HSE06 hybrid DFT gives tetragonal ZnAl2Se4 (zinc aluminum selenide) [P-42m] (+0.75% uniaxial strain along [110]) a computed band gap of 3.01 eV. As measured, unstrained ZnAl2Se4 (I-4) has a band gap of 3.5 eV (single crystal, 298 K).

WC predicts that cubic MnCo2Ge [Fm-3m] (+0.8% uniaxial strain along [111]) has a computed band gap of 0.00 eV. In experiments on unstrained MnCo2Ge (L21 Heusler, Fm-3m), the band gap is 0 eV (metallic, no gap).

HSE06 hybrid DFT predicts that α-PbO2-type tin dioxide (+2.4% biaxial strain in the (001) plane, other dimensions held) has a computed band gap of 2.62 eV. Experimentally, SnO2 (Pbcn) has a band gap of 3.74 eV (film, optical transmission).

DFT (PBEsol) gives cubic Nb7Ge [Pm-3] a computed band gap of 0.00 eV.

TPSSh gives rhombohedral CsPbSb [R3m] a computed band gap of 0.67 eV.

SG4 gives rhombohedral CaPS3 [R-3] a computed band gap of 2.75 eV.

HSE06 hybrid DFT predicts that orthorhombic Co2C (dicobalt carbide) [Pnnm] (-2.25% biaxial strain in the (001) plane, other dimensions held) has a computed band gap of 0.00 eV.

HISS+SOC gives PtIn4 [Pm-3m] a computed band gap of 0.00 eV.

vdW-DF3-opt1 predicts that wurtzite CdS [P63mc] (+2% uniaxial strain along [0001]) has a computed band gap of 0.92 eV. Measurements on unstrained CdS (P63mc) find a band gap of 2.5 eV (298 K).

r2SCAN meta-GGA predicts that karrooite (MgTi2O5) [Cmcm] has a computed band gap of 3.26 eV. As measured, it has a band gap of 3.6 eV (298 K).

r2SCAN+rVV10 gives rhombohedral VCr3S6 [R-3] (remark: not the ground state) a computed band gap of 0.58 eV.

r2SCAN meta-GGA gives tetragonal Ti3MoAl2 [P4/mmm] a computed band gap of 0.00 eV.

HSE06 hybrid DFT gives γ-tellurium dioxide (+1.5% shear strain between [010] and [001]) a computed band gap of 4.25 eV. Experimentally, unstrained TeO2 (amorphous) has an optical gap of 3.79 eV (bulk glass).

TPSSh gives orthorhombic Ca2SnSe2S [Imm2] (+2.25% biaxial strain in the (001) plane, other dimensions held) a computed band gap of 1.89 eV.

HSE06+D3(BJ) gives PtBr2ClI [C2/m] a computed band gap of 1.13 eV.

HSE06 hybrid DFT predicts that orthorhombic MgCdZn3Te5 [Imm2] has a computed band gap of 2.16 eV.